Computed values

Hg2GeO4 (Fddd), ultrathin sheet, 1 layer | PBE+D3(BJ) | calculated lowest direct band-gap energy E_dir: 2.658 eV
Si3Ge2Sn(11-20) (P3m1), 4.0 Å film, hydrogen-capped | DFT-LDA | calculated lowest direct band-gap energy E_dir: 2.108 eV
CaWO4 (calcium tungstate) (I41/a), (001) facet, 5.8 Å film | HSE06@PBE | calculated lowest direct band-gap energy E_dir: 6.115 eV
wurtzite GaSb (P63mc), (10-10) surface, 7.5 Å film | PBEsol+D3(BJ) | calculated lowest direct band-gap energy E_dir: 0.716 eV; vs experiment: GaSb (P63mc): band gap 0.84 eV (nanostructure, monochromated valence EELS onset)